{"compound": "monoclinic ZrPtS4", "space_group": "P2/m", "system": "+3% uniaxial strain along [010]", "method": "LDA", "calculated E_g^dir [eV]": 0.729}
{"compound": "orthorhombic Li2SiO3", "space_group": "Cmc2_1", "system": "-2.4% biaxial strain in the (001) plane", "method": "r2SCAN", "calculated E_g^dir [eV]": 6.512}
{"compound": "SrSnHfTiO6", "space_group": "F-43m", "method": "LAK", "calculated E_g^dir [eV]": 3.061}
{"compound": "HfSnSe4", "space_group": "P-3m1", "method": "rev-vdW-DF2", "calculated E_g^dir [eV]": 0.947}
{"compound": "Al3B5N8", "space_group": "Cm", "method": "HSE06@PBE", "calculated E_g^dir [eV]": 4.677}
{"compound": "beta-SiC", "method": "PBE", "calculated E_g^dir [eV]": 4.575, "measured": "smallest direct gap 6.0 eV (cubic, 300 K)"}
{"compound": "trigonal PtSnS2Se2", "space_group": "P3m1", "method": "B3LYP", "calculated E_g^dir [eV]": 2.114}
{"compound": "cubic BaSrTi2O6", "space_group": "Fm-3m", "system": "-3% biaxial strain in the (111) plane", "method": "PBEsol", "calculated E_g^dir [eV]": 1.711, "measured": "BaSrTi2O6 (alloy, Pm-3m): smallest direct gap 3.96 eV (film, optical transmittance)"}
{"compound": "monoclinic Zn3S2Se", "space_group": "Cm", "method": "HSE06", "calculated E_g^dir [eV]": 2.897}
{"compound": "wurtzite BAs", "space_group": "P63mc", "method": "PBE0@PBE", "calculated E_g^dir [eV]": 3.651, "measured": "BAs (zinc blende, F-43m): smallest direct gap 4.12 eV (300 K, spectroscopic ellipsometry)"}
{"compound": "hexagonal AlB2N3", "space_group": "P6_3mc", "method": "revPBE", "calculated E_g^dir [eV]": 5.056}
{"compound": "rock-salt GeTe", "method": "WC", "calculated E_g^dir [eV]": 0.216}
{"compound": "HfZrTi2O8", "space_group": "C222", "system": "+2% biaxial strain in the (100) plane, other dimensions held", "method": "PBEsol", "calculated E_g^dir [eV]": 2.211}
{"compound": "orthorhombic InGaAlN3", "space_group": "Cmc2_1", "system": "at 10 GPa", "method": "r²SCAN+rVV10", "calculated E_g^dir [eV]": 2.065}
{"compound": "orthorhombic La2Cl3I3", "space_group": "Amm2", "system": "+1.5% uniaxial strain along [100]", "method": "HSEsol", "calculated E_g^dir [eV]": 2.748}
{"compound": "cubic ZrO2", "method": "HSEsol", "calculated E_g^dir [eV]": 5.381, "measured": "ZrO2 (monoclinic, P21/c): smallest direct gap 5.3 eV (electron energy loss spectroscopy)"}
{"compound": "monoclinic Pb6OSe5", "space_group": "C2/m", "method": "LDA", "remark": "doubtful: the gap is so narrow that the bands may be crossed or inverted", "calculated E_g^dir [eV]": 0.175}
{"compound": "cubic LaPbAlTiO6", "space_group": "F-43m", "method": "LDA", "calculated E_g^dir [eV]": 2.721}
{"compound": "T1-phase NaNbO3", "method": "PBEsol", "calculated E_g^dir [eV]": 1.796, "measured": "NaNbO3 (Pbcm): smallest direct gap 4.45 eV (295 K, spectroscopic ellipsometry)"}
{"compound": "trigonal Ga5In3N8", "space_group": "P3m1", "method": "HSE06@PBE", "calculated E_g^dir [eV]": 1.455}
{"compound": "rhombohedral Ti2Si3C5", "space_group": "R3m", "system": "-1.5% biaxial strain in the (0001) plane", "method": "PBE", "calculated E_g^dir [eV]": 1.358}
{"compound": "ZrTiS4", "space_group": "P-3m1", "system": "+2.4% biaxial strain in the (0001) plane, other dimensions held", "method": "HSE06", "remark": "doubtful: the step to a band edge, which was taken from another method's bands, may not hold here", "calculated E_g^dir [eV]": 0.997}
{"compound": "tetragonal Mg2GeSiN4", "space_group": "I-4", "system": "at 10 GPa", "method": "GW (G0W0@PBE)", "calculated E_g^dir [eV]": 4.912}
{"compound": "trigonal GaAlAsSb", "space_group": "P3m1", "method": "HSE06@PBE", "calculated E_g^dir [eV]": 0.980}